{"compound": "Br5In3Na2", "space_group": "C2/m, #12", "method": "PBEsol", "volume [Å^3/atom]": 30.9}
{"compound": "magnesium orthogermanate", "space_group": "Imma, #74", "system": "+2% uniaxial strain along [001]", "method": "HISS", "volume [Å^3/atom]": 10.2, "experiment": "unstrained Mg2GeO4 (Fd-3m): volume = 10.01 Å³/atom (diffraction)"}